Simulation summary

Within r2SCAN meta-GGA, Au incorporated on the Hg sublattice (site 1 of 2) in MgCd3Hg2S6 [Cm] (on 1 of 6 sublattice sites) is found to have a cell length a of 13.73 Å, a lattice constant b of 4.162 Å, a lattice constant c of 11.48 Å, a mean dopant-site bond length (CN = 4) of 2.523 Å and a change in average atomic volume of -0.971 %.
Within r2SCAN meta-GGA, Pb incorporated on the Al sublattice in Ti3ZnAl2 [P4/mmm] (on 1 of 18 sublattice sites) is found to have a cell length a of 2.808 Å, a lattice constant c of 12.11 Å, a mean dopant-site bond length (CN = 12) of 2.908 Å and a change in average atomic volume of 1.028 %.
Vanadium incorporated on the Se sublattice in calcium selenate [Cmce] (on 1 of 4 sublattice sites) was studied in HSE06 hybrid DFT, where its cell length a equals 7.231 Å, its lattice constant b equals 14.60 Å, its lattice constant c equals 6.453 Å, its mean dopant-site bond length (CN = 4) equals 1.705 Å and its change in average atomic volume equals 1.256 %.
Mo incorporated on the Zr sublattice (8-fold site) in D88 Zr5Si3 (on 1 of 20 sublattice sites) was studied in r2SCAN meta-GGA, where its cell length a equals 7.960 Å, its lattice constant c equals 5.534 Å, its mean dopant-site bond length (CN = 8) equals 2.739 Å and its change in average atomic volume equals -1.556 %.
Within r2SCAN meta-GGA, a substitutional Sb atom in platinum (on 1 of 27 sublattice sites) is found to have a cell length a of 3.954 Å, a mean dopant-site bond length (CN = 12) of 2.797 Å and a change in average atomic volume of 1.069 %.
Within r2SCAN meta-GGA, Sn incorporated on the Sb sublattice in VSbO5 [C2/c] (on 1 of 4 sublattice sites) is found to have a cell length a of 7.271 Å, a lattice constant b of 8.509 Å, a lattice constant c of 7.327 Å, a mean dopant-site bond length (CN = 6) of 2.040 Å and a change in average atomic volume of 1.681 %.
Ru incorporated on the Rh sublattice in skutterudite rhodium triphosphide (on 1 of 8 sublattice sites) was studied in r2SCAN meta-GGA, where its cell length a equals 8.023 Å, its mean dopant-site bond length (CN = 6) equals 2.334 Å and its change in average atomic volume equals -0.121 %.
Within r2SCAN meta-GGA, Co incorporated on the Fe sublattice (site 1 of 3) in Fe5Ge3 [C2/c] (on 1 of 20 sublattice sites) is found to have a cell length a of 10.76 Å, a lattice constant b of 6.908 Å, a lattice constant c of 6.448 Å, a mean dopant-site bond length (CN = 12) of 2.624 Å and a change in average atomic volume of -0.296 %.
Within DFT (PBEsol), Ge substituting for In in Ti2Ir2Co2ZnIn [P-4m2] (1 in 4) is found to have a cell length a of 4.264 Å, a lattice constant c of 6.009 Å, a mean dopant-site bond length (CN = 8) of 2.563 Å and a change in average atomic volume of -1.168 %.
Within r2SCAN meta-GGA, Cd incorporated on the Zn sublattice (12-fold site) in BaZn6Si2 [P4/mmm] (on 1 of 24 sublattice sites) is found to have a cell length a of 4.182 Å, a lattice constant c of 9.334 Å, a mean dopant-site bond length (CN = 12) of 2.884 Å and a change in average atomic volume of 0.984 %.
Sb incorporated on the Hg sublattice in HHgOF [P212121] (on 1 of 8 sublattice sites) was studied in r2SCAN+D3(BJ), where its cell length a equals 4.895 Å, its lattice constant b equals 5.946 Å, its lattice constant c equals 7.052 Å, its mean dopant-site bond length (CN = 2) equals 2.048 Å and its change in average atomic volume equals 2.064 %.
Within r2SCAN meta-GGA, Sb incorporated on the Nb sublattice (site 2 of 2) in Nb3SnS6 [P6322] (on 1 of 12 sublattice sites) is found to have a cell length a of 5.895 Å, a lattice constant c of 14.38 Å, a mean dopant-site bond length (CN = 6) of 2.714 Å and a change in average atomic volume of 1.596 %.
Pb incorporated on the Al sublattice in B8 aluminum arsenide (on 1 of 18 sublattice sites) was studied in r2SCAN meta-GGA, where its cell length a equals 3.782 Å, its lattice constant c equals 6.001 Å, its mean dopant-site bond length (CN = 6) equals 2.802 Å and its change in average atomic volume equals 2.825 %.
Within r2SCAN meta-GGA, Cl incorporated on the B sublattice (site 2 of 2) in β-molybdenum diboride (on 1 of 16 sublattice sites) is found to have a cell length a of 3.039 Å, a lattice constant c of 22.21 Å, a mean dopant-site bond length (CN = 3) of 2.198 Å and a change in average atomic volume of 8.201 %.
Al incorporated on the Cr sublattice in Cr3Ge [Pm-3n] (on 1 of 24 sublattice sites) was studied in r2SCAN meta-GGA, where its cell length a equals 4.560 Å, its mean dopant-site bond length (CN = 14) equals 2.669 Å and its change in average atomic volume equals 0.907 %.
K3CoN6O12 [Fm-3] was studied in r2SCAN meta-GGA, where its cell length a equals 10.43 Å. Experiment gives it a = 10.47 Å (J2_1 or related cubic structure).
Sn substituting for I in IOF3 [P212121] (12.5% Sn) was studied in r2SCAN+D3(BJ), where its cell length a equals 5.067 Å, its lattice constant b equals 5.617 Å, its lattice constant c equals 10.64 Å, its mean dopant-site bond length (CN = 4) equals 1.967 Å and its change in average atomic volume equals -1.095 %.
Ta incorporated on the Nb sublattice in Ca2LaNbO6 [Pc] (on 1 of 4 sublattice sites) was studied in r2SCAN meta-GGA, where its cell length a equals 5.658 Å, its lattice constant b equals 5.902 Å, its lattice constant c equals 9.925 Å, its mean dopant-site bond length (CN = 6) equals 1.997 Å and its change in average atomic volume equals -0.007 %.
N incorporated on the O sublattice (next to 2 Ir and 1 W) in IrWO5 [Amm2] (on 1 of 20 sublattice sites) was studied in r2SCAN meta-GGA, where its cell length a equals 3.760 Å, its lattice constant b equals 3.919 Å, its lattice constant c equals 12.35 Å, its mean dopant-site bond length (CN = 3) equals 1.954 Å and its change in average atomic volume equals -0.002 %.
Ti8In2C3N3 [P-3m1] was studied in r2SCAN meta-GGA, where its cell length a equals 3.073 Å and its lattice constant c equals 23.86 Å.
Within r2SCAN meta-GGA, Ca5Au2Sn [Fmmm] is found to have a cell length a of 11.23 Å, a lattice constant b of 11.24 Å and a lattice constant c of 14.77 Å.
I incorporated on the At sublattice in Fr2ThAt6 [Fm-3m] (on 1 of 24 sublattice sites) was studied in r2SCAN meta-GGA, where its cell length a equals 12.50 Å, its average distance from the dopant atom to the nearest neighboring atom equals 3.075 Å and its change in average atomic volume equals -0.235 %.
Au substituting for Ni in PdNiGe [P4/nmm] (1 in 8) was studied in r2SCAN meta-GGA, where its cell length a equals 3.657 Å, its lattice constant c equals 6.246 Å, its mean dopant-site bond length (CN = 8) equals 2.575 Å and its change in average atomic volume equals 3.157 %.
Ag2HgSnSe2Te2 [C2] was studied in r2SCAN meta-GGA, where its cell length a equals 14.04 Å, its lattice constant b equals 6.258 Å and its lattice constant c equals 6.248 Å.
CrTi2Ge2 [P4/mbm] was studied in r2SCAN meta-GGA, where its cell length a equals 6.427 Å and its lattice constant c equals 3.598 Å.
Within DFT (PBEsol), Al incorporated on the Co sublattice (next to 4 Si) in Y2Co4Si3P [P4mm] (on 1 of 16 sublattice sites) is found to have a cell length a of 3.826 Å, a lattice constant c of 9.641 Å, a mean dopant-site bond length (CN = 4) of 2.392 Å and a change in average atomic volume of 1.125 %.
Within r2SCAN meta-GGA, N substituting for Ge in Ba4GeTeI2 [P2/m] (1 in 4) is found to have a cell length a of 8.577 Å, a lattice constant b of 4.905 Å, a lattice constant c of 8.760 Å, a mean dopant-site bond length (CN = 6) of 3.080 Å and a change in average atomic volume of -3.135 %.
Ga incorporated on the Cu sublattice in MnPtCu2 [I4/mmm] (25% Ga-doped) was studied in r2SCAN meta-GGA, where its cell length a equals 3.768 Å, its lattice constant c equals 7.646 Å, its mean dopant-site bond length (CN = 12) equals 2.684 Å and its change in average atomic volume equals 2.511 %.
α′-Ag3In was studied in r2SCAN meta-GGA, where its cell length a equals 4.186 Å. When it is measured, a = 4.144 Å (diffraction).
Li3BaNb4O12 [Im-3] was studied in r2SCAN meta-GGA, where its cell length a equals 7.720 Å.
Ag7Mn [P-1] was studied in r2SCAN meta-GGA, where its cell length a equals 2.929 Å, its lattice constant b equals 5.013 Å, its lattice constant c equals 9.930 Å, its calculated density equals 9.820 g/cc, its average nearest-neighbor distance ⟨d_NN⟩ equals 2.860 Å and its mean interatomic distance between manganese and its 12 nearest neighbouring atoms equals 2.873 Å.
Within rev-vdW-DF2, GST124 [Cm] is found to have a cell length a of 7.366 Å, a lattice constant b of 4.248 Å, a lattice constant c of 14.41 Å, a calculated density of 6.178 g/cc, an average nearest-neighbor distance ⟨d_NN⟩ of 2.987 Å and a mean interatomic distance between antimony and its 6 nearest neighbouring atoms of 3.096 Å. In the lab, GeSb2Te4 (stable, layered, R-3m) shows a density of 6.467 g/cm³ (calculated from lattice parameters).